When a (110)-oriented surface of o-HfO2 (Pca2_1) (film 10.9 angstroms in thickness) is calculated with DFT-r2SCAN, the VBM depth below vacuum is 5.9 eV.

We ran SCAN+rVV10 on a (101)-oriented surface of scheelite-type LiBiF4 (film 9.6 angstroms in thickness) and found that its VBM depth below vacuum is 7.3 eV.

As measured, CeO2 (Fm-3m) has an ionisation energy of 7.7 eV (film, (111) face, photoelectron spectroscopy). When a (111)-oriented surface of ceria (CeO2) (film 15.6 angstroms in thickness) is calculated with optB88-vdW, the VBM depth below vacuum is 6.4 eV.

We ran TM on a (10-10)-oriented surface of MgZn5Se4Te2 (P31m) (film 18.5 angstroms in thickness) and found that its VBM depth below vacuum is 5.6 eV.

When a sheet of GeTe (P3m1) (1 layer) is calculated with MS0, the VBM depth below vacuum is 5.4 eV.

When a (110)-oriented surface of LiTlZnSe2 (C2/m) (film 11.6 angstroms in thickness) is calculated with DFT-HSE06, the VBM depth below vacuum is 5.7 eV.

We ran DFT-PBEsol on a (100)-oriented surface of K2CaBr4 (C2/m) (film 6.1 angstroms in thickness) and found that its VBM depth below vacuum is 6.0 eV.

We ran rVV10 on a sheet of CaOCl (C2/m) (3 layers) and found that its VBM depth below vacuum is 7.5 eV.

We ran HSE12 on Cu incorporated on the Mn sublattice in a sheet of HMnCl3 (1/6 substitution) (remark: not the ground state; doubtful) and found that its VBM depth below vacuum is 7.7 eV.

When the (111) surface of Rb2PdF6 (Fm-3m) (14.8 Å film) is calculated with DFT-PBEsol, the VBM depth below vacuum is 6.9 eV.

When the (11-20) surface of AgAlSe2 (R-3m) (7.4 Å film) is calculated with DFT-PBEsol, the VBM depth below vacuum is 6.0 eV.

When a (100)-oriented surface of Ga2BAs3 (I-4m2) (film 3.8 angstroms in thickness) is calculated with MS-PBEl, the VBM depth below vacuum is 4.8 eV.

We ran DFT-HSE06 on an atomically thin sheet of HfMo2O8 (P-3m1) (number of layers: 1) and found that its VBM depth below vacuum is 10.0 eV.

We ran r²SCAN+D3(BJ)-ATM on a (100)-oriented surface of Li2BaGeO4 (I-42m) (film 5.4 angstroms in thickness) and found that its VBM depth below vacuum is 5.7 eV.

We ran mTASK on an atomically thin sheet of ordered W0.5Mo0.5S1.5Se0.5 (Pmc2_1) (number of layers: 1) (remark: doubtful) and found that its VBM depth below vacuum is 5.8 eV.

When a (100)-oriented surface of ordered Sn0.8Ge0.2Te (I4) (film 4.9 angstroms in thickness) is calculated with DFT-HSE06, the VBM depth below vacuum is 4.6 eV.

When the (11-20) surface of CsO3Br (R3m) (12.9 Å film) is calculated with DFT-HSE06, the VBM depth below vacuum is 7.4 eV.

We ran DFT-r2SCAN on the (001) surface of SnN2 (Pa-3) (12.7 Å film) and found that its VBM depth below vacuum is 4.2 eV.

We ran optPBE-vdW on the (001) surface of ScIrO4 (P21/c) (3.5 Å film) and found that its VBM depth below vacuum is 6.2 eV.

We ran DFT-r2SCAN on a (010)-oriented surface of GaAl2PSb2 (Cm) (film 8.4 angstroms in thickness) and found that its VBM depth below vacuum is 5.3 eV.

When the (001) surface of InI2 (Pnna) (16.6 Å film) is calculated with AM05, the VBM depth below vacuum is 6.1 eV.

We ran DFT-PBEsol on a (001)-oriented surface of FeF2 (Pbcn) (film 9.8 angstroms in thickness) (remark: not the ground state) and found that its VBM depth below vacuum is 5.1 eV.

When a (010)-oriented surface of SrCuInS3 (P2_1/m) (film 7.8 angstroms in thickness) is calculated with DFT-PBEsol, the VBM depth below vacuum is 4.9 eV.

We ran MGGAC on an atomically thin sheet of SbAsO3 and found that its VBM depth below vacuum is 6.7 eV.